We ran hybrid DFT (HSE06) on a two-dimensional structure of gallium monosulfide (GaS) (R-3m, #166) (N = 4 layers) and found that its ionization energy is 6.17 eV. In the lab, GaS (P63/mmc) shows an ionisation energy of 6.5 eV (ultraviolet photoemission in ultrahigh vacuum).

When a (111)-oriented surface of L12 Fe3Pt (t_film = 6.5 Å) is calculated with PET-OMat-S (machine-learned potential), the surface energy σ is 1.96 J m-2.

When the point defect V_Se^{0} (next to 1 Mo and 2 Ti) in TiMo3S4Se4 (Pmm2, #25) (24 atoms/cell) is calculated with DFT (LDA), the N(E) within ~0.4 eV of EF is 0.209 states/eV per atom.

We ran HSE06@PBE on a two-dimensional structure of ordered InTe0.5Se0.5 (R3m, #160) (N = 2 layers) and found that its theoretical minimum direct energy gap is 1.392 eV.

When a (110)-oriented surface of rock-salt NaCl (t_film = 12.1 Å) is calculated with DFT (PBE), the CBM depth below vacuum is 1.98 eV. In experiments on NaCl (Fm-3m), the electron affinity is 0.5 eV.

When Ge3SSeTe (Cm) is calculated with DFT (PBE), the bulk modulus B is 32 GPa.

We ran DFT (PBE) on rubidium ozonide (RbO3) (I4/mcm, #140) and found that its mass density is 2.772 g/cc, its nearest-neighbor distance averaged over all atoms is 1.792 Å, its cell length a is 9.145 Å, its cell parameter along the c axis is 7.649 Å and its mean separation ⟨d⟩ between rubidium and its 8 closest neighbors is 3.052 Å.

When a two-dimensional structure of WSSe (R3m, #160) (N = 2 layers) is calculated with PET-MAD-S 1.6+D3(BJ) (machine-learned potential), the cleaving energy is 0.52 J m-2.

We ran PBE0 on a neutral Cl vacancy in Cs4PCl (Pmc21) (24-atom cell) and found that its total spin magnetic moment of the cell is 1 μB.

We ran DFT (LDA) on a (11-20)-oriented surface of Ga3PAsSb (P3m1, #156) (t_film = 4.1 Å) and found that its ionization energy is 5.40 eV.

We ran PBEsol+D3 on the point defect C_N (next to 3 Al and 1 In) in ordered In0.5Al0.5N (Cm, #8) (biaxially strained by +1% in the ordered crystal's own (10-10) plane, 1 out of 16) and found that its theoretical largest gap near EF is 1.144 eV and its theoretical energy gap between occupied and unoccupied states is 0.000 eV. When In0.5Al0.5N (alloy, wurtzite, P63mc) is measured, the optical gap is 2.56 eV (film, sputtered on sapphire, degenerate n-type 10^20-10^21 cm-3, Burstein-Moss shifted).

We ran PW91 on Heusler TiCo2Mn (Fm-3m, #225) and found that its N(E) within ~0.2 eV of EF is 0.501 states/eV per atom, its ⟨vF⟩ is 2.890 10⁵ m/s, its spin polarization near EF is 53.23 % and its largest single-site spin moment (m_max) is 3.045 μB.

We ran RPBE on the point defect Sn_P (next to 1 Ga and 3 In) in InGaPAs (R3m, #160) (on 1 of 8 sublattice sites) (remark: doubtful: the moment doesn't fit the electron count, so bands are partly filled on this k-mesh) and found that its total spin magnetic moment of the cell is 0.630 μB and its largest single-site spin moment (m_max) is 0.093 μB.

We ran PET-OMat-S (machine-learned potential) on the point defect P_Sb (site 3 of 6) in Ga7AsSb6 (Cm, #8) (on 1 of 18 sublattice sites) and found that its substitution energy E_sub is -0.30 eV.

When a (11-20)-oriented surface of NbVC (P3m1, #156) (t_film = 7.5 Å) is calculated with DFT (LDA), the vacuum work function is 3.73 eV.

When the point defect Al_Fe^{0} in iron monoaluminide (FeAl) (Pm-3m, #221) (32-atom supercell, Fe-rich conditions) is calculated with PET-OMat-S (machine-learned potential), the E_f is 1.37 eV.

When Cd5S3SeTe (R3m, #160) is calculated with Stillinger-Weber (force field), the lowest zone-center optical phonon frequency (negative if imaginary) is 41.54 cm^-1.

When a (10-10)-oriented surface of NiAs-type IrSn (t_film = 10.4 Å) is calculated with DFT (PBEsol), the nearest-neighbor distance averaged over all atoms is 2.642 Å, the film thickness t from the outermost nuclear positions is 8.576 Å and the shortest interatomic distance is 2.609 Å.

We ran DFT (PBEsol) on ordered SnAs0.75P0.25 (Pm-3m, #221) and found that its mass density is 6.665 g/cc, its nearest-neighbor distance averaged over all atoms is 2.834 Å, its cell length a is 5.667 Å, its mean separation ⟨d⟩ between phosphorus and its 6 closest neighbors is 2.834 Å and its mean separation ⟨d⟩ between arsenic and its 6 closest neighbors is 2.834 Å.

We ran hybrid DFT (HSE06) on a (11-20)-oriented surface of thallium indium sulfide-II (t_film = 5.8 Å) and found that its ionization energy is 5.26 eV.

We ran DFT (PBE) on a (101)-oriented surface of Nb2WMo2 (I4/mmm, #139) (t_film = 6.3 Å) and found that its nearest-neighbor distance averaged over all atoms is 2.596 Å, its film thickness t from the outermost nuclear positions is 5.245 Å and its shortest interatomic distance is 2.544 Å.

When the point defect In_Si (site 4 of 4) in IrPt3Si4 (Pm, #6) (on 1 of 16 sublattice sites) is calculated with DFT (PBE), the cell length a is 5.604 Å, the unit-cell edge length b is 3.600 Å, the cell parameter along the c axis is 6.095 Å, the mean distance between the dopant and its 8 nearest neighbours is 2.741 Å and the relative change in mean atomic volume is 1.854 %.

When ordered Hf0.25Zr0.75Se2 (P-3m1, #164) is calculated with rSCAN (remark: doubtful: it includes the strain energy of another functional's geometry), the ΔE_mix vs. P-3m1 HfSe2 and P-3m1 ZrSe2 is 0.049 meV/atom.

When C substituting for N (next to 2 Al and 2 Ga) in GaAl4N5 (Imm2) (10% C) is calculated with DFT (PBE) (remark: doubtful), the total spin magnetic moment of the cell is 0.488 μB and the largest single-site spin moment (m_max) is 0.081 μB.